Simulation summary

Ni₂Ge in No. 194, under uniaxial strain of +1% in the [0001] direction | DFT-PBEsol | lattice parameter along the a axis 3.968 Å | lattice parameter c 5.067 Å | density ρ 9.136 g/cm3 | nearest-neighbor distance averaged over all atoms 2.372 Å | shortest Ni–neighbor distance in the first coordination shell 2.291 Å | longest Ni bond length in the first coordination shell 2.618 Å; vs observed: unstrained Ni2Ge (NiAs type, P63/mmc): a = 3.95, c = 5.04 Å
In₃GaAs₂Sb₂ in No. 160 | DFT-PBE | lattice parameter along the a axis 4.462 Å | lattice parameter c 43.76 Å | density ρ 5.333 g/cm3 | nearest-neighbor distance averaged over all atoms 2.690 Å | shortest Ga–neighbor distance in the first coordination shell 2.686 Å | longest Ga bond length in the first coordination shell 2.718 Å
La11Ni4Hg9 in Cmmm | DFT-PBE | lattice parameter along the a axis 14.95 Å | b lattice parameter 22.45 Å | lattice parameter c 3.816 Å
La2Ag3Pd3Al4 in Amm2, -2.4% biaxial strain in the (100) plane | DFT-PBE | lattice parameter along the a axis 9.100 Å | b lattice parameter 5.294 Å | lattice parameter c 9.492 Å | density ρ 7.469 g/cm3 | nearest-neighbor distance averaged over all atoms 2.728 Å | shortest La–neighbor distance in the first coordination shell 3.000 Å
In2SiGeO7 in Cm | DFT-PBEsol | lattice parameter along the a axis 6.600 Å | b lattice parameter 8.770 Å | lattice parameter c 4.848 Å | density ρ 5.352 g/cm3 | nearest-neighbor distance averaged over all atoms 1.764 Å | conventional unit cell angle β 102.0 deg
MgHfTa₂O₈ in No. 5, under uniaxial strain of +0.5% in the [001] direction | DFT-PBE | lattice parameter along the a axis 6.807 Å | b lattice parameter 10.77 Å | lattice parameter c 4.967 Å | density ρ 8.502 g/cm3 | nearest-neighbor distance averaged over all atoms 1.952 Å | shortest Mg–neighbor distance in the first coordination shell 2.100 Å
ZrPdSn in F-43m | DFT-PBE | lattice parameter along the a axis 6.391 Å | density ρ 8.050 g/cm3 | nearest-neighbor distance averaged over all atoms 2.767 Å | shortest Sn–neighbor distance in the first coordination shell 2.767 Å | longest Sn bond length in the first coordination shell 2.767 Å; vs observed: a = 6.321 Å (AgAsMg type, powder), density 8.32 g/cm³ (AgAsMg type, powder, X-ray density)
FeVO₄ in No. 65, pressurized to 15 GPa | DFT-PBEsol | lattice parameter along the a axis 6.170 Å | b lattice parameter 6.194 Å | lattice parameter c 2.723 Å | density ρ 5.450 g/cm3 | nearest-neighbor distance averaged over all atoms 1.839 Å | Fe-site bond length averaged over the 6 nearest neighbours 1.836 Å; vs observed: FeVO4 (P-1) at ambient pressure: density 3.68 g/cm³
LiScF4 in R-3m, at 2.5 GPa | DFT-PBE | lattice parameter along the a axis 3.690 Å | lattice parameter c 16.86 Å | density ρ 3.204 g/cm3 | nearest-neighbor distance averaged over all atoms 2.104 Å
YAgTe₂ in No. 113 | DFT-PBEsol | lattice parameter along the a axis 6.923 Å | lattice parameter c 4.702 Å | density ρ 6.660 g/cm3 | nearest-neighbor distance averaged over all atoms 2.887 Å | shortest Y–neighbor distance in the first coordination shell 2.966 Å | longest Y bond length in the first coordination shell 3.142 Å; vs observed: a = 7.126 Å, density 6.45 g/cm³ (tetragonal, AgGdTe2 type, X-ray)
InAlN₂ in No. 156 | DFT-PBEsol | lattice parameter along the a axis 3.312 Å | lattice parameter c 10.84 Å | density ρ 5.477 g/cm3 | nearest-neighbor distance averaged over all atoms 1.971 Å | shortest N–neighbor distance in the first coordination shell 1.873 Å | longest N bond length in the first coordination shell 2.183 Å
SnSi₃C₂Ge₂ in No. 6, pressurized to 20 GPa | DFT-r2SCAN | lattice parameter along the a axis 4.677 Å | b lattice parameter 2.983 Å | lattice parameter c 7.810 Å | density ρ 5.674 g/cm3 | nearest-neighbor distance averaged over all atoms 2.000 Å | shortest C–neighbor distance in the first coordination shell 1.801 Å
alpha-cristobalite GeO2 in P41212 | DFT-PBE | lattice parameter along the a axis 5.078 Å | lattice parameter c 7.313 Å | density ρ 3.685 g/cm3 | nearest-neighbor distance averaged over all atoms 1.779 Å | shortest Ge–neighbor distance in the first coordination shell 1.779 Å | longest Ge bond length in the first coordination shell 1.784 Å; vs observed: a = 4.99, c = 7.06 Å (α-cristobalite type); GeO2 (tetragonal, P42/mnm): density 6.239 g/cm³ (298 K)
Cs₃CuCrO₄ in No. 38 | PBE+U | lattice parameter along the a axis 11.34 Å | b lattice parameter 6.617 Å | lattice parameter c 10.57 Å
PbTiO₃ in No. 38, ε_biax = +2% in the (001) plane | DFT-PBE | lattice parameter along the a axis 3.986 Å | b lattice parameter 5.805 Å | lattice parameter c 5.776 Å | density ρ 7.530 g/cm3 | nearest-neighbor distance averaged over all atoms 1.987 Å | shortest Ti–neighbor distance in the first coordination shell 1.833 Å; vs observed: unstrained PbTiO3 (P4mm): density 7.9 g/cm³ (single crystal)
Li₇VSn in No. 65 | DFT-PBE | lattice parameter along the a axis 9.154 Å | b lattice parameter 14.46 Å | lattice parameter c 4.836 Å